DFT (PBEsol) run on KLiCd3O4 (No. 8) finished: calculated largest Eg near the Fermi energy = 0.722 eV, calculated E_gap (HOMO-LUMO) = 0.722 eV
HSE06 hybrid DFT run on Cu3Nb2O8 (No. 2), substitutional W impurity at the Nb site, on 1 of 4 sublattice sites (remark: not the ground state; doubtful) finished: calculated largest Eg near the Fermi energy = 2.134 eV [observed: Cu3Nb2O8 (P-1): band gap = 2.5 eV (film, 145 nm, 295 K, UV-vis absorption edge)]
DD-RSH-CAM run on cubic STO finished: calculated largest Eg near the Fermi energy = 4.374 eV, calculated E_gap (HOMO-LUMO) = 4.374 eV [observed: band gap = 3.2 eV (cubic perovskite)]
HSE06 hybrid DFT run on CdSiP2 (I-42d), Na substituting for Cd, 1 in 8 finished: calculated largest Eg near the Fermi energy = 1.678 eV, calculated E_gap (HOMO-LUMO) = 0.000 eV, total magnetic moment per cell = 1 Bohr magnetons, highest spin moment of any atom = 0.121 Bohr magnetons [observed: undoped CdSiP2 (chalcopyrite, I-42d): band gap = 2.2 eV (298 K)]
HSE06 hybrid DFT run on Ba2LaRuO6 (No. 148), substitutional F impurity at the O site, on 1 of 18 sublattice sites (remark: not the ground state; doubtful) finished: calculated largest Eg near the Fermi energy = 0.660 eV
HSE06 hybrid DFT run on La2NiGeO6 (No. 12), neutral La vacancy, 30 atoms/cell (remark: not the ground state) finished: calculated largest Eg near the Fermi energy = 0.947 eV, calculated E_gap (HOMO-LUMO) = 0.947 eV, total magnetic moment per cell = 3 Bohr magnetons, highest spin moment of any atom = 1.099 Bohr magnetons
HSE06 hybrid DFT run on LaInPo2 (No. 38), substitutional Pb impurity at the In site, on 1 of 6 sublattice sites finished: calculated largest Eg near the Fermi energy = 0.293 eV, calculated E_gap (HOMO-LUMO) = 0.000 eV
HSE06 hybrid DFT run on zinc selenide (No. 8), substitutional Cu impurity at the Zn site (site 3 of 6), on 1 of 18 sublattice sites finished: calculated largest Eg near the Fermi energy = 2.133 eV, calculated E_gap (HOMO-LUMO) = 0.000 eV [observed: ZnSe (F-43m): band gap = 2.7 eV (p-type)]
MS1 run on ZrSn3S7Se (No. 1) finished: calculated largest Eg near the Fermi energy = 0.472 eV, calculated E_gap (HOMO-LUMO) = 0.472 eV
r²SCANh run on K2GeCl6 (No. 87) (remark: doubtful) finished: calculated largest Eg near the Fermi energy = 3.194 eV
BEEF-vdW run on RbInW2O8 (No. 164), substitutional vanadium impurity at the W site, on 1 of 6 sublattice sites finished: calculated largest Eg near the Fermi energy = 3.929 eV, calculated E_gap (HOMO-LUMO) = 0.000 eV
optB88-vdW run on Mg2Zn5O7 (C2/m), Ag substituting for Zn (site 1 of 3), 1 in 15 finished: calculated largest Eg near the Fermi energy = 0.857 eV, calculated E_gap (HOMO-LUMO) = 0.190 eV
r²SCAN+D3(BJ) run on Hg3Zn2SeTe4 (Imm2), neutral Hg vacancy (site 3 of 3), 30-atom cell finished: calculated largest Eg near the Fermi energy = 0.448 eV, calculated E_gap (HOMO-LUMO) = 0.000 eV
DFT (PBEsol) run on thallium molybdate (No. 5), substitutional Ca impurity at the Tl site (6-fold site), on 1 of 8 sublattice sites finished: calculated largest Eg near the Fermi energy = 2.775 eV, calculated E_gap (HOMO-LUMO) = 0.000 eV
HSE06 hybrid DFT run on SrPbSe2 (No. 123) finished: calculated largest Eg near the Fermi energy = 1.330 eV, calculated E_gap (HOMO-LUMO) = 1.330 eV
HSE06 hybrid DFT run on Li2ZnGeO4 (Pmn21), neutral Ge vacancy, 32-atom cell (remark: doubtful) finished: calculated largest Eg near the Fermi energy = 2.538 eV
evGW0@PBEsol run on Cu2HgSiS4 (No. 31), substitutional Sn impurity at the Si site, on 1 of 4 sublattice sites finished: calculated largest Eg near the Fermi energy = 0.840 eV, calculated E_gap (HOMO-LUMO) = 0.840 eV
HSE06 hybrid DFT run on BeCdGeO4 (No. 82), substitutional Al impurity at the Be site, on 1 of 5 sublattice sites finished: calculated largest Eg near the Fermi energy = 3.782 eV, calculated E_gap (HOMO-LUMO) = 0.000 eV
HSE06 hybrid DFT run on InGaN2 (P-4m2) finished: calculated largest Eg near the Fermi energy = 1.357 eV, calculated E_gap (HOMO-LUMO) = 1.357 eV [observed: In0.5Ga0.5N (alloy, wurtzite, P63mc): band gap = 1.75 eV (film, 295 K, optical absorption)]
HSE06 hybrid DFT run on InSbF6 (No. 12), substitutional Ti impurity at the In site, on 1 of 4 sublattice sites (remark: doubtful: it relaxed to a cell whose proportions differ from the given one's by over 8%) finished: calculated largest Eg near the Fermi energy = 2.287 eV, calculated E_gap (HOMO-LUMO) = 2.287 eV, total magnetic moment per cell = 1 Bohr magnetons, highest spin moment of any atom = 0.773 Bohr magnetons
DD-r²SCANH run on lithium bromide (No. 136), substitutional Te impurity at the Br site, on 1 of 16 sublattice sites (remark: doubtful) finished: calculated largest Eg near the Fermi energy = 3.476 eV [observed: undoped LiBr (Fm-3m): band gap = 7.9 eV]
evGW0@r²SCAN run on In2Ga2SnO8 (No. 2), substitutional Al impurity at the In site, on 1 of 4 sublattice sites finished: calculated largest Eg near the Fermi energy = 3.623 eV, calculated E_gap (HOMO-LUMO) = 3.623 eV
r2SCAN meta-GGA run on In2Ga5PAs6 (R3m), neutral O interstitial, 42-atom cell finished: calculated largest Eg near the Fermi energy = 0.388 eV, calculated E_gap (HOMO-LUMO) = 0.388 eV
r2SCAN meta-GGA run on Zn3V2O8 (Cmce) finished: calculated largest Eg near the Fermi energy = 3.064 eV, calculated E_gap (HOMO-LUMO) = 3.064 eV [observed: band gap = 2.96 eV (powder, UV-vis absorption edge with integrating sphere)]
N12-SX run on Cu3Mo2O9 (P-1), Se substituting for Cu (site 1 of 3), 1 in 6 (remark: doubtful) finished: calculated largest Eg near the Fermi energy = 2.282 eV
HSE06 hybrid DFT run on K3LaF6 (No. 12) finished: calculated largest Eg near the Fermi energy = 7.923 eV, calculated E_gap (HOMO-LUMO) = 7.923 eV
MS1 run on bismuth telluride, isolated sheet finished: calculated largest Eg near the Fermi energy = 1.102 eV, calculated E_gap (HOMO-LUMO) = 1.102 eV
r2SCAN meta-GGA run on HgZn5Se3Te3 (No. 8), neutral Se-on-Te antisite (site 2 of 3), 36 atoms/cell finished: calculated largest Eg near the Fermi energy = 0.908 eV, calculated E_gap (HOMO-LUMO) = 0.908 eV
HSE06 hybrid DFT run on tetragonal PbTiO3 (P4mm), Fe substituting for Pb, 1 in 8 (remark: doubtful: the run may have ended in a false, metastable or unconverged electronic or spin state) finished: calculated largest Eg near the Fermi energy = 2.722 eV, calculated E_gap (HOMO-LUMO) = 2.722 eV, total magnetic moment per cell = 2 Bohr magnetons, highest spin moment of any atom = 1.955 Bohr magnetons
HSE06 hybrid DFT run on Al2PBi (No. 122) finished: calculated largest Eg near the Fermi energy = 1.462 eV, calculated E_gap (HOMO-LUMO) = 1.462 eV
HSE06 hybrid DFT run on AgNCO (No. 63), substitutional Si impurity at the O site, 12.5% Si-doped finished: calculated largest Eg near the Fermi energy = 0.891 eV, calculated E_gap (HOMO-LUMO) = 0.790 eV, total magnetic moment per cell = 2 Bohr magnetons, highest spin moment of any atom = 0.182 Bohr magnetons [observed: undoped AgNCO (Cmcm): optical gap = 4.0 eV (optical)]
r²SCAN0 run on CaV2O6 (C2/m), Se substituting for V, 1 in 6 (remark: doubtful) finished: calculated largest Eg near the Fermi energy = 2.498 eV